In the lab, LiO4Cl (Pnma) shows a volume of 11.91 Å³/atom (173 K, diffraction).
Task: estimate the SevenNet-0 (machine-learned potential) result for LiO4Cl (Cmcm).
Answer: volume 12.7 Å³ per atom

Task: estimate the PBE+D3(BJ) result for CdZnBe10O12 (P1).
Answer: volume 7.9 Å³ per atom

Task: estimate the MACE-MPA-0 (machine-learned potential) result for ordered Ge0.5Si0.5O2 (P2_1).
Answer: volume 15.9 Å³ per atom

Q: What does PBE give for KRb3Se2Br12 (P-4m2)?
A: The volume is 35.1 Å³ per atom.

Task: estimate the PBEsol result for ordered NiGe0.5Si0.5 (Pmm2).
Answer: volume 12.1 Å³ per atom

Q: What does PET-MAD-S 1.6 (machine-learned potential) give for NbTl3Se4 (I-43m)?
A: The volume is 31.7 Å³ per atom.

Q: What does PBE give for ordered Si0.125Ge0.875 (P-43m)?
A: The volume is 23.5 Å³ per atom.

Q: What does PET-OMat-S (machine-learned potential) give for WGeSi (P4/mmm)?
A: The volume is 14.5 Å³ per atom.

When LiH (Fm-3m) is measured, the volume is 8.45 Å³/atom (diffraction).
Task: estimate the PBE result for LiH (Fm-3m).
Answer: volume 8.0 Å³ per atom

Q: What does MACE-MPA-0 (machine-learned potential) give for Zr6CO (P312)?
A: The volume is 18.7 Å³ per atom.

Experimentally, InCuS2 (I-42d) has a volume of 21.20 Å³/atom (diffraction).
Task: estimate the PBE result for InCuS2 (P6_3/mmc).
Answer: volume 23.6 Å³ per atom

Experiment gives GaCuS2 (I-42d) a volume of 18.75 Å³/atom (diffraction).
Task: estimate the PBEsol result for GaCuS2 (P3m1).
Answer: volume 18.5 Å³ per atom